- Zn4MgSSe4 [I-4m2, #119], -1% [001] uniaxial strain: GGA-PBEsol strain energy E_s 0.322 meV per atom, uniaxial stress σ (positive in tension) -0.454 GPa
- Ga4PAsSb2 [Amm2]: r²SCAN unit-cell parameter a 4.132 angstrom, b lattice parameter 8.265 angstrom, cell length c 11.71 angstrom, density 5.217 g/cc, mean nearest-neighbour (NN) spacing 2.482 angstrom
- Sc4AlIn3O12 [P-1]: HSE average volume per atom 11.2 A^3/atom
- Ir3Nb [Pm-3m, #221], +1% [110] uniaxial strain: PET-MAD-S 1.6 (machine-learned potential) average volume per atom 14.9 A^3/atom [lab value: unstrained Ir3Nb (Pm-3m): volume 14.75 Å³/atom (diffraction)]
- GaAlB2Sb4 [Cm]: TPSSh calculated bandgap 0.62 eV
- ordered Sn0.5Si0.25Ge0.25 [Imm2, #44]: GGA-PBEsol isotropic aggregate V_P 4.459 km s⁻¹, polycrystalline transverse sound velocity 2.567 km s⁻¹, Debye temperature from elastic wave velocities 280.6 K
- Ag3ZrY2 [P-3m1, #164], in the unit cell of Y2ZrRh3: BLYP DOS within ~0.2 eV of E_F 1.077 states/eV per atom
- Ta2BaAs2O11 [R-3m, #166]: r²SCAN unit-cell parameter a 5.456 angstrom, cell length c 28.95 angstrom, density 5.506 g/cc, mean nearest-neighbour (NN) spacing 1.819 angstrom, longest O bond length in the first coordination shell 1.891 angstrom
- Na6B2AsP3 [R3]: revM06 calculated bandgap 3.83 eV
- SiPtO4 [P2/m, #10]: GGA-PBEsol average volume per atom 9.3 A^3/atom
- AlB4N5 [I-4, #82]: BEEF-vdW elastic stiffness constant C13 180.6 GPa, elastic stiffness constant C33 602.4 GPa, elastic stiffness constant C44 320.5 GPa, Poisson's ratio (Voigt–Reuss–Hill average) 0.171, estimated Vickers hardness (empirical correlation) 40.22 GPa, isotropic aggregate V_P 13.99 km s⁻¹
- CdSrBaAs2 [Cmc21, #36], in the unit cell of BaSrMgAs2: HSE calculated E_g^dir 1.242 eV